{"formula": "MgTi3Pt4Ge4", "sg": "P-43m", "xc": "DFT-r2SCAN", "volume [Å³ per atom]": 18}
{"formula": "α-RuP4", "sg": "P21/c", "xc": "DFT-r2SCAN", "volume [Å³ per atom]": 16, "experiment": "RuP4 (P-1): volume 15.44 Å³/atom (diffraction)"}
{"formula": "Ga2Ge2Se", "sg": "I41/amd", "xc": "DFT-r2SCAN", "volume [Å³ per atom]": 24}
{"formula": "Ni3MnO7", "sg": "P-1", "xc": "DFT-r2SCAN", "volume [Å³ per atom]": 9}
{"formula": "Y4BS3", "sg": "Pm-3m", "xc": "DFT-PBEsol", "volume [Å³ per atom]": 20}
{"formula": "BaMgGe", "sg": "P4/nmm", "xc": "DFT-r2SCAN", "volume [Å³ per atom]": 29, "experiment": "volume 28.42 Å³/atom (diffraction)"}
{"formula": "WO3", "sg": "P21/c", "xc": "r2SCANh", "volume [Å³ per atom]": 13, "experiment": "WO3 (P4/nmm): volume 13.83 Å³/atom (diffraction)"}
{"formula": "Al2Ge2O7", "sg": "C2/c", "xc": "DFT-r2SCAN", "volume [Å³ per atom]": 11, "experiment": "volume 11.39 Å³/atom (diffraction)"}
{"formula": "AlVO4", "sg": "P-1", "xc": "DFT-r2SCAN", "volume [Å³ per atom]": 12}
{"formula": "TlBaPbBiAsF5", "sg": "P3m1", "xc": "rev-vdW-DF2", "volume [Å³ per atom]": 23}
{"formula": "LiPdBe4", "sg": "F-43m", "xc": "DFT-r2SCAN", "volume [Å³ per atom]": 10}
{"formula": "LiWO2", "sg": "C2/c", "xc": "r2SCAN+U", "volume [Å³ per atom]": 10}
{"formula": "ordered W0.5Mo0.5S2", "sg": "Pmmn", "xc": "HSE06+D3", "volume [Å³ per atom]": 17}
{"formula": "(SF3)(BF4)", "sg": "I222", "xc": "r2SCAN+rVV10", "volume [Å³ per atom]": 19, "experiment": "(SF3)(BF4) (Pnma): volume 13.77 Å³/atom (diffraction)"}
{"formula": "LiLaTi2Te6", "sg": "Cmc21", "xc": "DFT-r2SCAN", "volume [Å³ per atom]": 31}
{"formula": "Fe2Al2SiTe2", "sg": "P-3m1", "xc": "DFT-r2SCAN", "volume [Å³ per atom]": 21}
{"formula": "NaCuO", "sg": "I4/mmm", "xc": "r2SCAN+U", "volume [Å³ per atom]": 15, "experiment": "volume 15.27 Å³/atom (diffraction)"}
{"formula": "AlTi3N2", "sg": "P63/mmc", "xc": "DFT-r2SCAN", "volume [Å³ per atom]": 12}
{"formula": "Ba2WO4(O2)", "sg": "P21/c", "xc": "r2SCAN+rVV10", "volume [Å³ per atom]": 18}
{"formula": "CrSi2-type WAl2", "xc": "DFT-r2SCAN", "volume [Å³ per atom]": 15}
{"formula": "Tl3MoF6", "sg": "C2/m", "xc": "DFT-r2SCAN", "volume [Å³ per atom]": 19}
{"formula": "LiScZr4Pt4Sn5", "sg": "R3m", "xc": "DFT-r2SCAN", "volume [Å³ per atom]": 22}
{"formula": "Ba4Pt2Si", "sg": "I-42d", "xc": "r2SCAN+rVV10", "volume [Å³ per atom]": 33}
{"formula": "Li16O7", "sg": "Fm-3m", "xc": "DFT-r2SCAN", "volume [Å³ per atom]": 9}
{"formula": "scheelite-type HfGeO4", "xc": "DFT-r2SCAN", "volume [Å³ per atom]": 10, "experiment": "volume 10.34 Å³/atom (diffraction)"}
{"formula": "CsRbGa2TaO5(AsO4)", "sg": "Pm", "xc": "DFT-r2SCAN", "volume [Å³ per atom]": 16}
{"formula": "ScZr3MoTc7", "sg": "Cm", "xc": "DFT-r2SCAN", "volume [Å³ per atom]": 17}
{"formula": "AcMg2Si2", "sg": "P4/mmm", "xc": "DFT-r2SCAN", "volume [Å³ per atom]": 23}
{"formula": "Pb4MgSe5", "sg": "I4", "xc": "r2SCAN+rVV10", "volume [Å³ per atom]": 27}
{"formula": "Sn3As4", "sg": "R-3", "xc": "DFT-r2SCAN", "volume [Å³ per atom]": 23}
{"formula": "SrSb3", "sg": "C2/m", "xc": "DFT-r2SCAN", "volume [Å³ per atom]": 34}
{"formula": "CaMg(O2)2", "sg": "R-3", "xc": "r2SCAN+rVV10", "volume [Å³ per atom]": 11}